We ran DFT (PBEsol) on beta-Li3N (P63/mmc) and found that its volume is 8 Å³ per atom. In the lab, Li3N (P6/mmm) shows a volume of 11.36 Å³/atom (diffraction).
When TiAlN2 (P4/nmm) is calculated with MACE-MPA-0 (machine-learned potential), the volume is 9 Å³ per atom.
When Li2PdH2 (I4/mmm) is calculated with DFT (PBE), the volume is 10 Å³ per atom.
When NiS (P4₂/mmc, #131) is calculated with PET-OMAD-S (machine-learned potential), the volume is 15 Å³ per atom. Experiment gives NiS (R3m) a volume of 13.96 Å³/atom (diffraction).
When hexagonal La₂O₂S (P3̄m1, #164) (+2.4% biaxial strain parallel to (0001)) is calculated with PBE+D3(BJ), the volume is 20 Å³ per atom. As measured, unstrained La2O2S (P-3m1) has a volume of 19.70 Å³/atom (diffraction).
We ran DFT (PBEsol) on MgGeN₂ (P3m1, #156) and found that its volume is 12 Å³ per atom.
When Li₃Ga₂ (R3̄m, #166) is calculated with DFT (PBEsol), the volume is 15 Å³ per atom. As measured, it has a volume of 15.30 Å³/atom (diffraction).
When alpha-Ga2O3 (R-3c) (at 3 GPa) is calculated with DFT (PBE), the volume is 10 Å³ per atom. When Ga2O3 (C2/m) at ambient pressure is measured, the volume is 10.44 Å³/atom (273 K, diffraction).
When NiCuIn (I4mm, #107) is calculated with DFT (PBEsol), the volume is 14 Å³ per atom.
When B2 CuPd (Pm-3m) is calculated with DFT (PBE), the volume is 14 Å³ per atom. In experiments on it, the volume is 13.34 Å³/atom (diffraction).
When ScAlN2 (R3m) (-0.8% uniaxial strain along [1-100]) is calculated with PET-MAD-S 1.6 (machine-learned potential), the volume is 12 Å³ per atom.
We ran DFT (PBEsol) on α-GeTe (R3m, #160) (+0.75% biaxial strain parallel to (0001)) and found that its volume is 26 Å³ per atom. As measured, unstrained GeTe (Fm-3m) has a volume of 27.27 Å³/atom (diffraction).
We ran PET-OMat-S+D3(BJ) (machine-learned potential) on zincblende GaAs and found that its volume is 23 Å³ per atom. In experiments on it, the volume is 22.59 Å³/atom (diffraction).
We ran DFT (PBEsol) on MoTi₂N₃ (I4/mmm, #139) and found that its volume is 9 Å³ per atom.
When Li₃P (Fm3̄m, #225) is calculated with SevenNet-l3i5 (machine-learned potential), the volume is 13 Å³ per atom. When Li3P (P63/mmc) is measured, the volume is 14.63 Å³/atom (167 K, diffraction).
When wurtzite CdS (P6₃mc, #186) is calculated with DFT (PBEsol), the volume is 25 Å³ per atom. Experimentally, CdS (P63mc) has a volume of 25.12 Å³/atom (diffraction).